Calculated properties

Experimentally, Y2O3 (Ia-3) has a volume of 14.81 Å³/atom (diffraction). Calculations on cubic Y2O3 [Ia-3] with LDA yield a mean atomic volume of 14.3 Å3/atom.

As measured, Sr3(PO4)2 (R-3m) has a formation enthalpy of -987.3 kcal/mol (298 K). With SCAN, we obtain for alpha-Sr3(PO4)2 [R-3m] a formation energy per atom of -3.19 eV/atom.

When Zn (P63/mmc) is measured, the shear modulus is 39.4 GPa (hcp, polycrystal), the Young's modulus is 104.5 GPa (298 K, commercial purity), the Poisson's ratio is 0.249 (A3), the C11 is 161 GPa (hcp, single crystal, 298 K), the C12 is 36.4 GPa (single crystal, 300 K) and the C13 is 50.1 GPa (single crystal, 298 K, adiabatic). Calculations on hcp Zn [P63/mmc] with OFR2 yield a polycrystalline shear modulus G of 42.7 GPa, an E (polycrystalline average) of 108 GPa, a Poisson coefficient ν in the isotropic approximation of 0.271, an elastic stiffness constant C11 of 216 GPa, an elastic stiffness constant C12 of 60.6 GPa and an elastic stiffness constant C13 of 62.8 GPa.

In experiments on Pb5S2I6 (C2/m), the optical gap is 2.0 eV (single crystal, 298 K, approximate value, reflectance). Calculations on Pb5S2I6 [C2/m] (on the r2SCAN+rVV10 structure) with PBEsol with ACBN0's U's yield a computed bandgap energy of 1.92 eV.

In the lab, CeB6 (Pm-3m) shows a bulk modulus of 166 GPa (simple cubic hexaboride, 300 K, x-ray diffraction under pressure). With rVV10, we obtain for CeB6 [Pm-3m] a B_0 of 175 GPa.

Calculations on Li2MoO4 [R-3] (on the r2SCAN+rVV10 structure) with r²SCAN yield a high-frequency dielectric constant of 2.81.

When Fe2GeO4 (Fd-3m) is measured, the ordered moment is 3 μB (for Fe, give or take 0.1, in a non-coplanar order with six propagation vectors, by neutron diffraction, on a single crystal). With BEEF-vdW, we obtain for spinel Fe2GeO4 a site-resolved spin magnetic moment of Fe of 3.45 μ_B.

Calculations on GdPt [Pnma] with revPBE yield a site-resolved spin magnetic moment of Gd of 6.97 μ_B.

Experiment gives HfMn2 (P63/mmc) a = 5.007, c = 8.237 Å (MgZn2 type (C14)). With MS2, we obtain for C14 HfMn2 a length of lattice vector a of 4.916 Å and a lattice parameter c of 8.192 Å.

Calculations on calcite-type FeBO3 with r²SCAN yield a formation energy per atom of -2.12 eV/atom.

Measurements on ZnS (F-43m) find a formation enthalpy of -205.98 kJ/mol (sphalerite, 298.15 K). Calculations on zinc-blende ZnS with MACE-MPA-0 (a learned potential that was trained on PBE), at its own relaxed structure and not DFT's yield a formation energy per atom of -0.81 eV/atom.

With HSE06, we obtain for defect chalcopyrite ZnGa2S4 [I-4] a computed bandgap energy of 3.50 eV.

With HSE06, we obtain for Heusler Ni2VSn [Fm-3m] a formation energy per atom of -0.30 eV/atom.

Experimentally, AgI (P63mc) has a band gap of 2.8 eV. With G₀W₀@r²SCAN, we obtain for β-AgI (on the r2SCAN+rVV10 structure) a computed bandgap energy of 2.97 eV.

When BaS (Fm-3m) is measured, the formation enthalpy is -465 kJ/mol, or -2.41 eV/atom (293 K). With HSE06+D3, we obtain for rock-salt BaS [Fm-3m] a formation energy per atom of -2.45 eV/atom.

With optB88-vdW, we obtain for Na2Ti2As2O [I4/mmm] a magnetic moment of 0.00 μB per atom.